InLi3Na2O4 (C2) | HSE06 (remark: doubtful) | hole eff. mass (directional harmonic avg.): 1.434 mₑ
SrMoF6 (I4/m), +2% uniaxial strain along [110] | r2SCAN (remark: doubtful: the cells may differ in a second way, such as a distortion that only some of them made, so their differences needn't come from the stated change) | minimum first-shell distance around Sr: 2.367 Å | maximum first-shell bond length around strontium: 2.508 Å
MgPb2Se4Sn (C2/m) | PET-OMat-S (machine-learned potential) | formation energy: -0.7 eV/atom
In3GaAl2N6 (P3m1) | mBJ | calculated smallest direct gap: 1.437 eV
MgS2 (Pa-3), (001) plane strained biaxially by +2%, remaining dimensions unchanged | r2SCAN | E_strain: 7.010 meV atom⁻¹ | average in-plane normal stress (+ tensile, − compressive): 2.925 GPa
Ga4O8Si (C2/m), +1.5% (001) biaxial strain | r2SCAN | static dielectric constant κ: 12
Fe3Al (Fm-3m), +1.2% biaxial strain in the (111) plane | HSE06 (remark: without LO-TO splitting) | top zone-centre optical mode: 347 cm⁻¹
Br6CrCu2 (R-3) | rVV10 | density of states within about 0.2 eV of the Fermi energy: 0.921 states/eV per atom | spin polarization near E_F: -62.93 % | largest atomic spin magnetic moment: 2.863 Bohr magnetons
Ba3Sr5Si16 (Pm) | r2SCAN (remark: doubtful) | mean electronic dielectric constant ε_∞: 11.15 | n_avg (long-wavelength limit, mean over directions): 3.339
hexagonal Sb2Te, +3% (0001) biaxial strain | LDA | density of states within about 0.2 eV of the Fermi energy: 0.057 states/eV per atom | E_strain: 13.78 meV atom⁻¹ | average in-plane normal stress (+ tensile, − compressive): 2.317 GPa
Ta5Mo (Cmmm) | MACE-MPA-0 (machine-learned potential) | θ_D from the mean sound velocity: 221.8 K
Al3As6Ga2In (P3m1), +3% (0001) biaxial strain | PBEsol | calculated energy gap: 0.3 eV
Ba2NF (R-3m), at 2 GPa | PBEsol | calculated energy gap: 0.8 eV
BeCdHg2Te4 (I-4) | SG4 | average electron effective mass: 0.05 mₑ
MgAgP (P4/nmm) | PET-OMAD-S (machine-learned potential) | K_0: 86 GPa
Mg3Zn2Se5 (I-4m2) | PBEsol | static dielectric constant κ: 8
PdTi5 (Cmmm), uniaxially strained by +1% along [100] | r2SCAN (remark: without LO-TO splitting) | top zone-centre optical mode: 272 cm⁻¹
CuAu-ordered CuInS2 (P-4m2), +0.5% biaxial strain in the (001) plane | PBEsol (remark: without LO-TO splitting) | top zone-centre optical mode: 302 cm⁻¹; vs measured: unstrained CuInS2 (I-42d): highest zone-centre phonon 328 cm⁻¹ (infrared spectroscopy)
Mg2Pd3Sc (P4/mmm) | HSE06 | density of states within about 0.2 eV of the Fermi energy: 0.269 states/eV per atom
AgCuZn2 (Fm-3m) | N12 | density of states within about 0.2 eV of the Fermi energy: 0.242 states/eV per atom | mean magnitude of the group velocity on the Fermi surface: 14.10 10⁵ m/s | G_VRH: 27.85 GPa | Hill Young's modulus E_H: 76.88 GPa | elastic modulus C11: 118.1 GPa | elastic modulus C12: 101.4 GPa
Heusler Ru2SnZr, -1% (001) biaxial strain | HSE06 (remark: without LO-TO splitting) | top zone-centre optical mode: 233 cm⁻¹
ordered Al1.5Ga0.5O3 (Pc) | PBEsol | mean electronic dielectric constant ε_∞: 3.736 | n_avg (long-wavelength limit, mean over directions): 1.933
C2NY2Zr (C2/m) | LDA | calculated energy gap: 0.0 eV
I2Li4O (I4/mmm) | r2SCAN | static dielectric constant κ: 10
CFeY2Zn (P4/mmm), uniaxially strained by +3.6% along [110] | r2SCAN | average lateral strain: -1.032 %
SSc2Se2 (C2/m) | PBEsol (remark: doubtful) | average electron effective mass: 0.36 mₑ
CdHg6Se5Te2 (R3m) | r2SCAN | density: 7.489 g cm⁻³ | mean nearest-neighbour distance: 2.704 Å | lattice constant a: 4.451 Å | lattice parameter c: 76.23 Å | mean distance d_avg of the 4 nearest atoms from the Cd site: 2.754 Å
C4HfNbSi2 (P3m1) | PBEsol | formation energy: 0.0 eV/atom
Mg2O3Zn (I4/mmm), uniaxially strained by +1.6% along [001] | HSEsol | calculated smallest direct gap: 4.982 eV
Al5BiP3Sb (R3m) | HISS | calculated energy gap: 0.4 eV
AgPd (Pmmn), using the AuAg cell parameters | r2SCAN | density of states within about 0.2 eV of the Fermi energy: 0.557 states/eV per atom | mean magnitude of the group velocity on the Fermi surface: 4.017 10⁵ m/s
CdZn4Se2Te3 (R3m) | r²SCAN-L (remark: doubtful: it includes the strain energy of another functional's geometry) | formation energy: -0.6 eV/atom